DFT results

CaAg4P2 (space group Cmmm, orthorhombic); SOGGA; volume 17.4 Å³ per atom
ordered ZnS0.5Te0.5 (space group P3m1, trigonal), +3% uniaxial strain along [11-20]; PBEsol; volume 23.7 Å³ per atom
scheelite-type ZrSiO4, at 5 GPa; PBEsol; volume 9.6 Å³ per atom [expt.: ZrSiO4 (I41/a) at ambient pressure: volume = 9.81 Å³/atom (diffraction)]
LaSn2Ge2 (space group P-3m1); r²SCAN+SOC; volume 26.9 Å³ per atom
LiFePb2O6 (space group R3, rhombohedral); optPBE-vdW; volume 12.0 Å³ per atom
CdTi5 (space group P-6m2, hexagonal), at 10 GPa; OFR2; volume 16.2 Å³ per atom
MnCo2Bi (space group Immm, orthorhombic); HSE12s (remark: doubtful: this method may have relaxed the cell to another structure than the given one); volume 18.3 Å³ per atom
Mg2Hg2ZnS5 (space group R3m), -1.5% biaxial strain in the (11-20) plane; r²SCAN; volume 23.0 Å³ per atom
Y2ScInN4 (space group Cmmm), at 8 GPa; vdW-DF; volume 13.4 Å³ per atom
Na2ThBrCl5 (space group Cm, monoclinic); rVV10; volume 29.1 Å³ per atom
MgGa2S4 (space group Cmcm, orthorhombic); SevenNet-0 (machine-learned potential); volume 18.1 Å³ per atom [expt.: MgGa2S4 (C2/c): volume = 20.81 Å³/atom (diffraction)]
K2CdGeCl6 (space group R3, rhombohedral); r²SCAN; volume 27.5 Å³ per atom
TaNbMoPd (space group F-43m, cubic); MACE-MPA-0 (machine-learned potential); volume 16.6 Å³ per atom
SbSO (space group I4/mmm), -1% uniaxial strain along [110]; HSE06; volume 17.2 Å³ per atom
Y2C electride (space group R-3m, rhombohedral); PET-OMAD-S (machine-learned potential); volume 22.2 Å³ per atom [expt.: volume = 22.71 Å³/atom (diffraction)]
Mg2AlSn (space group I4/mmm, tetragonal); r²SCAN; volume 20.9 Å³ per atom
ceria (CeO2) (space group Fm-3m, cubic); PET-OMat-S (machine-learned potential); volume 13.6 Å³ per atom [expt.: volume = 13.18 Å³/atom (298 K, diffraction)]
MgCd3SeTe3 (space group P3m1, trigonal), -1.5% uniaxial strain along [11-20]; PBEsol; volume 32.3 Å³ per atom
RePt3 (space group I4/mmm, tetragonal); HSE06; volume 14.8 Å³ per atom
NBrCl (space group P-1, triclinic), +0.8% biaxial strain in the (100) plane; rVV10; volume 26.7 Å³ per atom
TiSnPtSe6 (space group P312, trigonal), at 6 GPa; r²SCAN+rVV10+SOC; volume 21.2 Å³ per atom
TiNbSiC (space group P-6m2, hexagonal); r²SCAN; volume 13.3 Å³ per atom
Ta6Cu3Ag (space group Amm2, orthorhombic); HSE06; volume 16.2 Å³ per atom
monoclinic HfMo2O8 (space group C2/c, monoclinic), -1% biaxial strain in the (001) plane; r²SCAN; volume 12.7 Å³ per atom
LiNbOsGe (space group F-43m, cubic); MACE-MPA-0+D3(BJ) (machine-learned potential); volume 14.0 Å³ per atom
WC-type ZrS, +2% biaxial strain in the (10-10) plane; HISS; volume 18.0 Å³ per atom [expt.: unstrained ZrS (P4/nmm): volume = 19.88 Å³/atom (diffraction)]
CdZn2S3 (space group P3m1, trigonal); LDA; volume 20.2 Å³ per atom
Ag3Ga (space group Pm-3m, cubic), +0.8% biaxial strain in the (111) plane; LDA; volume 15.9 Å³ per atom
CaTl2Br4 (space group C2/m); LDA (remark: doubtful: it relaxed to a cell whose proportions differ from the given one's by over 8%); volume 30.9 Å³ per atom
BaCu3O4 (space group Cmmm, orthorhombic), +2% biaxial strain in the (010) plane; PET-OMat-S (machine-learned potential); volume 16.0 Å³ per atom [expt.: unstrained BaCu3O4 (Cmmm): volume = 14.80 Å³/atom (diffraction)]
IrPt2Al3 (space group Cmmm, orthorhombic); r²SCAN+rVV10; volume 14.0 Å³ per atom
K2LiIrH6 (space group P-3m1, trigonal); HSE06; volume 14.2 Å³ per atom